Calculated properties

rock-salt barium telluride(110), 19.7 Å film
functional: DFT-HSE06
ionization potential: 4.4 eV
experiment: BaTe (cubic, Fm-3m): ionisation energy 4.8 eV (298 K, photoelectric threshold)

monoclinic Si4Sn3Ge in Pm
functional: DFT-PBE
mean interatomic distance between germanium and its 4 nearest neighbouring atoms: 2.578 Å
mean interatomic distance between tin and its 4 nearest neighbouring atoms: 2.654 Å

trigonal Zn5MgO6 in P3m1, Cl dopant on an O site (site 2 of 6), 1 in 18
functional: DFT-PBEsol
substitution energy E_sub: 2.3 eV

nickel(II) oxide, atomically thin sheet
functional: DFT-PBE
magnetization M: 0.5 Bohr magnetons per atom

HfTiSi2 in R-3m, V substituting for Ti, 1 in 8
functional: DFT-PBEsol
substitution energy E_sub: 1.0 eV

hexagonal NbTaN2 in P-6m2, C dopant on a N site, 1 in 24
functional: DFT-r2SCAN
substitution energy E_sub: 1.1 eV

orthorhombic Pd2GeSi in Pmc21
functional: DFT-PBE
mass density: 8.224 g cm⁻³
average distance from each atom to its closest neighbor: 2.479 Å
cell length a: 3.545 Å
b: 6.266 Å
c-axis length: 5.701 Å
mean interatomic distance between palladium and its 10 nearest neighbouring atoms: 2.724 Å

Al3GaO6 in R3, Zn substituting for Al (site 2 of 3), 1 in 12
functional: DFT-PBE
substitution energy E_sub: 6.0 eV

tetragonal MoW7 in P-4m2, neutral Mo vacancy, 32-atom cell, Mo-rich
functional: PET-MAD-S 1.6 (machine-learned potential)
formation energy E_f: 3.6 eV

cubic NbTiSrBaO6 in F-43m
functional: DFT-PBE
volume: 13 Å3/atom

monoclinic BAl3P4 in Cc
functional: r2SCAN+D3(BJ)
remark: doubtful: it includes the strain energy of another functional's geometry
formation energy from the elements: -0.5 eV atom⁻¹

orthorhombic Al6Sb4AsP in C222
functional: DFT-PBE
mean interatomic distance between arsenic and its 4 nearest neighbouring atoms: 2.549 Å

Li4Fe4S4TeSe3 in P3m1
functional: DFT (LDA)
mass density: 4.449 g cm⁻³
average distance from each atom to its closest neighbor: 2.192 Å
cell length a: 7.014 Å
c-axis length: 6.517 Å
mean interatomic distance between selenium and its 4 nearest neighbouring atoms: 2.383 Å
mean interatomic distance between tellurium and its 4 nearest neighbouring atoms: 2.597 Å

tetragonal Pd4SiGe3 in I4mm
functional: DFT-PBE
calculated E_g: 0.0 eV

ferroelectric LiNbO3 in R3c
functional: DFT-PBE
volume: 11 Å3/atom
experiment: volume 10.62 Å³/atom (293 K, diffraction)

cubic tin disulfide(001) in Fd-3m, 7.8 Å film
functional: HSE06@PBE
calculated direct band gap: 1.934 eV
experiment: bulk SnS2 (CdI2 type (C6), P-3m1): smallest direct gap 2.88 eV (direct transition, optical absorption)